DFT results

Compound, Symmetry, Case, lab value, Functional, Remark, Result
Ga2TeSe, P3m1, "+1.6% uniaxial strain along [11-20], other dimensions held", -, MACE-MPA-0+D3(BJ) (machine-learned potential), -, energy relative to the unstrained structure 1.531 meV atom⁻¹; applied uniaxial stress (σ > 0 for tension) 1.127 GPa
RhPb2, I4/mcm, -, -, r2SCAN, -, density of states within about 0.2 eV of the Fermi energy 0.474 states/eV per atom
In₃AsSb₂, "P3m1, trigonal", -, -, PBEsol, -, formation energy per atom -0.10 eV per atom
Sc3InAlN5, Cm, -, -, r2SCAN, -, mean atomic volume 11.0 A^3/atom
GaAl₂NAs₂, "P3m1, trigonal", -, -, PET-OMAD-S (machine-learned potential), -, formation energy per atom -0.37 eV per atom
MgCdZn₄O₆, "R3, rhombohedral", -, -, CHGNet 0.3.0 (machine-learned potential), without LO-TO splitting, highest-frequency Γ mode without LO–TO splitting 506 cm⁻¹
Ta2O5, Pmmn, at 10 GPa, Ta2O5 (Pmmm) at ambient pressure: volume = 12.73 Å³/atom (diffraction), PBE, -, mean atomic volume 13.3 A^3/atom
InAl₅As₆, "P31m, trigonal", -, -, HSE06@PBE, -, calculated bandgap 2.04 eV
CaLu₂ZrCu₄, "R3̄m, rhombohedral", +0.75% uniaxial strain parallel to [0001], -, PBE, -, unit-cell parameter a 4.768 Å; lattice parameter c 24.07 Å; theoretical density 7.731 g/cm3; avg. NN distance rNN 2.835 Å; shortest center-to-vertex distance in the Zr coordination polyhedron 2.784 Å; maximum first-shell Zr–neighbour separation r_max 2.876 Å
bct tin, "I4/mmm, tetragonal", -, -, PBEsol+SOC, -, density of states within about 0.2 eV of the Fermi energy 0.518 states/eV per atom; average electron speed at the Fermi level 15.30 10⁵ m/s
SiGe, P-3m1, +1.2% biaxial strain in the (0001) plane, -, PBEsol, doubtful: the gap is so narrow that the bands may be crossed or inverted, calculated Eg (direct) 0.069 eV
Mg2Cd2SeTe3, C2, -, -, PBE, -, calculated bandgap 1.45 eV
CoAuRuAl, "Pmmm, orthorhombic", at 9 GPa, -, MACE-MPA-0 (machine-learned potential), -, mean atomic volume 13.4 A^3/atom
TaNbW₂, "Pm, monoclinic", -, -, WC, doubtful: it includes the strain energy of another functional's geometry, ΔE relative to the P2/m configuration -1.681 meV atom⁻¹
Rh2O3(II)-type indium oxide, -, sheared by +6.75% between the [010] and [100] axes, -, revTPSS, doubtful, hole effective mass (harmonic mean over directions) 2.523 mₑ
hexagonal sodium antimonide, "P6₃/mmc, hexagonal", +3% uniaxial strain parallel to [11̄00], unstrained Na3Sb (P63/mmc): volume = 29.48 Å³/atom (diffraction), PET-OMat-S (machine-learned potential), -, mean atomic volume 30.4 A^3/atom
SnSi₂CGe₂, "Imm2, orthorhombic", -, -, LDA, -, mean atomic volume 18.6 A^3/atom
TaNO, C2/m, -1.5% uniaxial strain along [010], "unstrained TaNO (C2/m): smallest direct gap = 2.59 eV (powder, optical)", PBEsol, -, calculated Eg (direct) 2.381 eV
V2RhCoGe2, Pmn21, -, -, MACE-MPA-0 (machine-learned potential), -, formation energy per atom -0.34 eV per atom
InBN₂, "P3m1, trigonal", -, -, r2SCAN, -, mean atomic volume 10.6 A^3/atom
IrMnS4, P21/c, -, -, PBEsol, -, formation energy per atom -0.67 eV per atom
ZrSiC₂, "P6₃mc, hexagonal", -, -, PBE, -, mean atomic volume 13.4 A^3/atom
zinc silicon nitride, "R3̄m, rhombohedral", sheared by +3.6% between the [0001] and [112̄0] axes, -, LDA, -, me* 0.38 mₑ
Zr₃Si₃N₈, "R3̄m, rhombohedral", with the lattice vectors of Zr₃Ge₃N₈, -, PBEsol, -, me* 0.51 mₑ
CuIn, "P4/mmm, tetragonal", -, -, r2SCAN, doubtful, average electron speed at the Fermi level 11.12 10⁵ m/s
AgFeF₄, "Cmmm, orthorhombic", -, -, MACE-MPA-0 (machine-learned potential), -, Hill shear modulus 8.26 GPa; Hill-averaged Young's modulus 23.51 GPa; Hill-averaged Poisson ratio 0.424; polycrystalline longitudinal sound velocity 3.802 km s⁻¹; polycrystalline shear wave velocity 1.383 km s⁻¹; θD from the mean sound velocity 188.1 K
Ir2ZnC2, I4/mmm, on the lattice of Ir2ZnB2, -, PBE, -, calculated bandgap 0.00 eV
Rb₂CaH₄, "I4/mmm, tetragonal", (110) plane strained biaxially by -1%, -, PBEsol, -, calculated bandgap 3.10 eV
Li2CaSiO4, P3121, -1.2% uniaxial strain along [0001], -, PET-OMat-S (machine-learned potential), -, energy relative to the unstrained structure 0.862 meV atom⁻¹; applied uniaxial stress (σ > 0 for tension) -2.116 GPa
cinnabar (HgS), P3221, -, highest zone-centre phonon = 342 cm⁻¹ (Raman and infrared spectroscopy), PBE+D3(BJ), without LO-TO splitting, highest-frequency Γ mode without LO–TO splitting 322 cm⁻¹
Sc₂BiAlO₆, "R3, rhombohedral", -, -, PBEsol, -, mean atomic volume 11.8 A^3/atom
In₅AlPSb₅, "Cm, monoclinic", +1% uniaxial strain parallel to [100], -, LDA, -, energy relative to the unstrained structure 0.455 meV atom⁻¹; applied uniaxial stress (σ > 0 for tension) 0.482 GPa